DFT results

crystal & symmetry & expt. & functional & result \\
\hline
CdHfO3 & I4/mcm & - & r²SCANh & computed band gap 2.5 eV \\
orthorhombic intermetallic Fe₈Rh₃Al & Imm2 & - & DFT (r2SCAN) & volume 13 Å³/atom \\
CoF4 & I-43m & - & r²SCAN+U & D_calc 2.86 g/cm3; energy above the convex hull of competing phases 72 meV atom⁻¹ \\
monoclinic Li₂CO₃ & Cc & Li2CO3 (C2/c): volume = 9.73 Å³/atom (diffraction) & r²SCAN0 & volume 9 Å³/atom \\
hexagonal tungsten oxide WO₃ & P6₃ & WO3 (P21/c): volume = 13.24 Å³/atom (diffraction) & r²SCAN+D4 & volume 12 Å³/atom \\
tetragonal CsAuCl₃ perovskite & - & - & DFT (r2SCAN) & D_calc 4.74 g/cm3; energy above the convex hull of competing phases -21 meV atom⁻¹; cohesive energy 2.87 eV/atom \\
monoclinic SOCl₂·H₂O & P2₁ & - & r²SCAN+D4 & D_calc 1.91 g/cm3 \\
Hf3GeO8 & Pca21 & - & hybrid DFT (HSE06) & formation energy per atom -3.1 eV/atom \\
hexagonal calcium oxide CaO & P6₃/mmc & CaO (lime, cubic, Fm-3m): density = 3.32 g/cm³ & DFT (r2SCAN) & D_calc 2.85 g/cm3; energy above the convex hull of competing phases 100 meV atom⁻¹ \\
tetragonal lutetium manganese phosphide LuMn₄P₂ & P4₂/mnm & - & DFT (r2SCAN) & formation energy per atom -0.7 eV/atom \\
SrPbHf2O6 & R3 & - & r²SCAN+rVV10 & D_calc 9.04 g/cm3; energy above the convex hull of competing phases 10 meV atom⁻¹; cohesive energy 6.82 eV/atom \\
cubic perovskite SrHfO₃ & - & SrHfO3 (Pnma): band gap = 6.1 eV (film, spectroscopic ellipsometry) & DFT (r2SCAN) & computed minimum direct energy gap 4.59 eV \\
monoclinic TlSbP₂Se₆ & P2₁ & band gap = 1.68 eV (powder, diffuse reflectance) & r²SCAN+rVV10 & computed minimum direct energy gap 1.73 eV \\
tetragonal sodium indium fluoride NaInF₄ & I4₁/amd & - & DFT (r2SCAN) & D_calc 4.95 g/cm3; energy above the convex hull of competing phases 6 meV atom⁻¹; cohesive energy 4.05 eV/atom \\
tetragonal intermetallic SrMnSn & P4/nmm & - & DFT (r2SCAN) & magnetic moment 0.0 μB per atom \\
orthorhombic Cs₂PdI₃Cl & Amm2 & - & hybrid DFT (HSE06) & computed band gap 2.0 eV \\